First-principles data

According to LDA, α-anhydrous beryllium sulfate has a formation energy of -2.2 eV per atom. In experiments on it, the formation enthalpy is -288.05 kcal/mol (α, 298 K).
According to revPBE, Hg3AsS4Cl (space group P63mc, hexagonal) (remark: it relaxed far from the starting structure) has a formation energy of -0.2 eV per atom.
According to PBEsol, Reuss's bound at 300 K, on the crystal relaxed again in that, xenotime terbium(III) phosphate has a bulk modulus of 139 GPa.
According to MS2, rutile chromium(IV) oxide has a longitudinal speed of sound of 9.21 km/s, a transverse speed of sound of 4.98 km/s and a Debye temperature of 768 K.
According to r2SCAN0, Ba2CuTeO6 (space group C2/m, monoclinic) (remark: in its own antiferromagnetic order) has a magnetic moment of 0.0 μB per atom.
At the BLYP, under hydrostatic pressure level, geikielite (magnesium titanium trioxide) shows a bulk modulus of 151 GPa. In the lab, MgTiO3 (R-3) shows a bulk modulus of 161 GPa (single crystal, high-pressure single-crystal X-ray diffraction).
According to r2SCANh, beryllium hexaaluminate (space group P21/c, monoclinic) has a formation energy of -3.3 eV per atom. Measurements on BeAl6O10 (phase not stated) find a formation enthalpy of -5624 kJ/mol (298 K).
At the RPBE level, tausonite (strontium titanium trioxide) shows a volume of 13 Å³ per atom. Measurements on it find a volume of 11.91 Å³/atom (diffraction).
At the r2SCAN level, DyCuGe (space group P63mc, hexagonal) shows a volume of 19 Å³ per atom.
At the PET-MAD (a learned potential that was trained on r2SCAN), at its own relaxed structure and not DFT's level, Rh2Si (space group Pnma, orthorhombic) shows a formation energy of -0.8 eV per atom.
According to vdW-DF3-opt2, tetragonal yttrium(III) phosphate has a lattice constant a of 6.899 Å and a lattice constant c of 6.041 Å. In the lab, it shows a = 6.89, c = 6.04 Å (xenotime).
According to LDA, hafnium nickel stannide half-Heusler has a bulk modulus of 150 GPa.